Formula; Space group; System; Functional; Result; measured
HfZrGe2O8; P2; -; HSE06@PBE; calculated smallest direct gap 5.165 eV; -
wurtzite ZnS; -; -; HSE06@PBE; calculated smallest direct gap 3.373 eV; band gap = 3.91 eV (2H, 2 K, gap at Gamma)
SnReS2Se2; P3m1; -; DFT-PBE; "density of states within about 0.2 eV of the Fermi level 0.409 states/eV per atom; spin polarisation near the Fermi level 62.05 %; largest spin moment on one atom 0.938 μB"; -
SnReS3Se; P3m1; at 1 GPa; DFT (LDA); "density of states at the Fermi level 0.414 states/eV per atom; spin polarisation near the Fermi level 81.29 %; largest spin moment on one atom 0.829 μB"; -
Ge2N2O; Imm2; +1.5% uniaxial deformation along [010]; GLLB-SC; calculated smallest direct gap 4.334 eV; -
spinel CuCo2O4; -; -; DFT-PBEsol; volume 9.2 Å³ per atom; -
SnSi3O8; P2/m; -; PBE+D3; calculated band gap 2.75 eV; -
HgSiN2; R3m; -; DFT-r2SCAN; "lattice constant a 3.121 Å; lattice constant c 17.73 Å; density 8.550 g/cm³; mean distance to the nearest neighbour 1.850 Å"; -
LaBi3O8; Cm; +1.5% (100) biaxial strain; DFT-r2SCAN; "lattice constant a 15.27 Å; lattice constant b 4.205 Å; lattice constant c 5.694 Å; density 8.119 g/cm³; mean distance to the nearest neighbour 2.139 Å; shortest distance from La to its first shell of neighbours 2.467 Å"; -
AlB4N5; Fmm2; -; DFT (LDA); calculated band gap 2.73 eV; -
WAg; Pmma; -; WC; "density of states within about 0.2 eV of the Fermi level 0.719 states/eV per atom; mean Fermi velocity 4.326 10⁵ m/s"; -
B2 CoHf; -; -; PW91; energy of formation -0.41 eV per atom; formation enthalpy = -95 kJ/mol, or -0.4923 eV/atom (experimental value quoted from Guo and Kleppa)